formula & space group & case & functional & remark & result & experiment \\
\hline
Rb$_{3}$ErV$_{2}$O$_{8}$ & P$\bar{3}$m1 & (11$\bar{2}$0) plane strained biaxially by +2.4%, remaining dimensions unchanged & r2SCAN meta-GGA & not the ground state & largest spin moment on one atom 2.927 μB & - \\
Ca2RhZnO6 & C2/m & at 2.5 GPa & HSE06 hybrid DFT & - & largest spin moment on one atom 1.594 μB & - \\
C$_{10}$H$_{24}$N$_{2}$NiO$_{6}$ & C2 & 1 GPa & vdW-DF-cx & - & largest spin moment on one atom 1.569 μB & - \\
K$_{2}$NaUCl$_{6}$ & Fm$\bar{3}$m & - & r2SCAN meta-GGA & - & largest spin moment on one atom 2.901 μB & - \\
Cr$_{2}$AlInSe$_{6}$ & Cm & antiferromagnetic order between adjacent (001) planes & r2SCAN+rVV10 & - & largest spin moment on one atom 3.165 μB; energy relative to the ferromagnetic start 5.29 meV per Cr atom & - \\
UNBr & P4/nmm & - & rVV10+SOC & - & largest spin moment on one atom 1.673 μB; largest orbital moment on one atom, in size 1.765 μB & - \\
KRhF$_{6}$ & R$\bar{3}$ & (10$\bar{1}$0) plane strained biaxially by +2%, remaining dimensions unchanged & r2SCAN meta-GGA & - & largest spin moment on one atom 1.263 μB; energy relative to the unstrained cell -0.027 meV/atom; mean in-plane stress, positive in tension 0.861 GPa & - \\
LiCrSe$_{2}$ & P$\bar{3}$m1 & - & r2SCAN0 & - & largest spin moment on one atom 3.212 μB & - \\
SrMnSeO$_{6}$ & P312 & - & HSE06 hybrid DFT & - & largest spin moment on one atom 2.715 μB & - \\
A15 V$_{3}$Ga & Pm$\bar{3}$n & - & WC & doubtful & largest spin moment on one atom 0.006 μB & - \\
pyrochlore Gd$_{2}$Sn$_{2}$O$_{7}$ & - & [110]–[001] shear strain: +1.8% & HSE06 hybrid DFT & - & largest spin moment on one atom 6.844 μB & unstrained Gd2Sn2O7 (pyrochlore, Fd-3m): ordered moment = 6 μB (for Gd, 0.1 K, powder neutron diffraction) \\
AgNi2IO6 & R3 & -2% biaxial strain in the (0001) plane & HSE06 hybrid DFT & not the ground state & largest spin moment on one atom 1.774 μB; energy relative to the unstrained cell 8.040 meV/atom; mean in-plane stress, positive in tension -5.633 GPa & - \\
Li2MnCl4 & I-4 & spins up-up-down & HSE06 hybrid DFT & - & largest spin moment on one atom 4.510 μB; energy relative to the parallel start -0.457 meV per Mn atom & - \\
C10H2CuF12O4 & P-1 & - & rVV10 & - & largest spin moment on one atom 0.591 μB & - \\
Fe$_{6}$PtNi & Fm$\bar{3}$m & under biaxial strain of +1.5% in the (110) plane & GGA-PBEsol & - & largest spin moment on one atom 2.640 μB; energy relative to the unstrained cell 0.814 meV/atom; mean in-plane stress, positive in tension 0.445 GPa & - \\
Cu3Co5O8 & C2/m & - & PBE+U & - & largest spin moment on one atom 2.670 μB & - \\